First-principles data

With DFT (PBEsol), we obtain for a Se-on-N substitution (SeN) in pyrite-type GeN2 [Pa-3] (1 in every 16 substituted) a substitution energy of 5.7 eV.
With DFT (PBEsol), we obtain for the (0 1 0) surface of Fe5Zn [Cmmm] (slab thickness = 11.8 Å) a surface energy of 3.0 J/m2.
Calculations on a sheet of CrGe2F6 [P-1] (1 layer) with BEEF-vdW yield a largest spin moment on one atom of 3.738 μB.
Calculations on a Cs-on-Ba substitution (CsBa) in BaI2O6 [C2/c] (1 in every 4 substituted) with r2SCAN meta-GGA yield a lattice constant a of 12.98 Å, a lattice constant b of 7.716 Å, a lattice constant c of 8.534 Å, a mean distance from the doped site to its 10 nearest neighbours of 3.135 Å and a change in volume per atom of -0.238 %.
Calculations on an Al-on-Ge substitution (Al_Ge) (next to 4 Cu and 4 V) in ZrVCu2Ge4 [P4mm] (1 in every 16 substituted) with r2SCAN meta-GGA yield a substitution energy of -0.2 eV.
With optB86b-vdW, we obtain for Sn substituting for Ga in Zr6CuGa2 [P31m] (1 in 12) (remark: doubtful: it includes the strain energy of another functional's geometry) a substitution energy of -0.1 eV.
Calculations on the (10-11) surface of Mg4YCu2 [R-3m] (8.1 Å film) with OFR2 (remark: doubtful: it includes the strain energy of another functional's geometry) yield a surface energy of 1.0 J/m2.
Calculations on BaSr2CrF8 [P-1] with LDA+U yield a largest spin moment on one atom of 3.781 μB.
With r2SCAN+D3(BJ), we obtain for a Zn-on-Al substitution (ZnAl) in Ca2Al2Se5 [P-3m1] (1 in every 8 substituted) (remark: doubtful: the moment doesn't fit the electron count, so bands are partly filled on this k-mesh) a net spin moment of the cell of 0.556 μB and a largest spin moment on one atom of 0.131 μB.
With optB88-vdW, we obtain for neutral antisite Ag on the Pt sublattice (AgPt) in PtAgF6 [R-3] (supercell size: 32 atoms, reference: pure elements) (remark: doubtful: it includes the strain energy of another functional's geometry) a defect formation energy of 1.9 eV.
With HSE06 hybrid DFT, we obtain for the (0 1 0) surface of double perovskite Sr2InReO6 (slab thickness = 11.5 Å) an ionization energy of 4.9 eV.
Calculations on FeCl4 [Cmmm] with rVV10 yield a lattice constant a of 7.625 Å, a lattice constant b of 8.300 Å and a lattice constant c of 3.423 Å.
Calculations on an In-on-Ti substitution (InTi) (12-fold site) in Ti5Se4 [I4/m] (1 in every 15 substituted) with HSE06 hybrid DFT yield a density of states within about 0.4 eV of the Fermi level of 0.477 states/eV per atom.
With DFT-LDA, we obtain for a Nb-on-Ta substitution (NbTa) in ZrTaS2Te2 [P3m1] (1 in every 4 substituted) a density of states within about 0.4 eV of the Fermi level of 0.499 states/eV per atom.
Calculations on Mo substituting for Zr in ZrPdTe4 [P-3m1] (1 in 4) with rev-vdW-DF2 yield a density of states within about 0.4 eV of the Fermi level of 0.484 states/eV per atom, a spin polarisation near the Fermi level of 1.79 %, a net spin moment of the cell of 2.017 μB and a largest spin moment on one atom of 1.426 μB.
With HSE06 hybrid DFT, we obtain for Co5CuAl6 [Cmmm] a density of states within about 0.4 eV of the Fermi level of 0.262 states/eV per atom, a spin polarisation near the Fermi level of -9.63 % and a largest spin moment on one atom of 1.272 μB.
With HSE06+D3, we obtain for InRhBr6 [C2] a calculated band gap of 3.1 eV.
With HSE06 hybrid DFT, we obtain for the (1 0 0) surface of BaAg2In2 [P4/nmm] (slab thickness = 9.5 Å) (remark: doubtful: the cells may differ in a second way, such as a distortion that only some of them made, so their differences needn't come from the stated change) a work function of 3.4 eV.
Calculations on triclinic CuWO4 [P-1] with AM05 (remark: not the ground state) yield a density of states within about 0.4 eV of the Fermi level of 0.428 states/eV per atom, a spin polarisation near the Fermi level of -2.58 % and a largest spin moment on one atom of 0.066 μB. When CuWO4 (P-1) is measured, the ordered moment is 0.67 μB (for Cu).
Calculations on an As-on-N substitution (AsN) in Nb2CN [Cmc21] (1 in every 8 substituted) with DFT (PBEsol) yield a density of states within about 0.4 eV of the Fermi level of 0.533 states/eV per atom.
With N12, we obtain for a Ti-on-Ge substitution (TiGe) in L12 Fe3Ge (1 in every 8 substituted) (remark: doubtful) a density of states within about 0.4 eV of the Fermi level of 0.960 states/eV per atom, a spin polarisation near the Fermi level of -47.37 %, a net spin moment of the cell of 48.57 μB and a largest spin moment on one atom of 2.096 μB.
Calculations on Ba2AuP [R3m] with DFT (PBEsol) yield a mean electron mass of 0.39 m_e.
Calculations on the neutral In vacancy (VIn) (site 2 of 2) in YSc4In3N8 [P2/m] (periodic cell with 32 atoms) with DFT-LDA (remark: doubtful: the moment doesn't fit the electron count, so bands are partly filled on this k-mesh) yield a calculated widest gap near the Fermi level of 1.079 eV and a calculated gap between filled and empty levels of 0.000 eV.
With DFT-LDA, we obtain for a Zn-on-Co substitution (ZnCo) (site 5 of 5) in Co5Ag3 [P3m1] (dopant: Zn, 5%) (remark: doubtful: the cells may differ in a second way, such as a distortion that only some of them made, so their differences needn't come from the stated change) a density of states within about 0.4 eV of the Fermi level of 0.966 states/eV per atom, a spin polarisation near the Fermi level of -61.77 %, a net spin moment of the cell of 30.69 μB and a largest spin moment on one atom of 1.685 μB.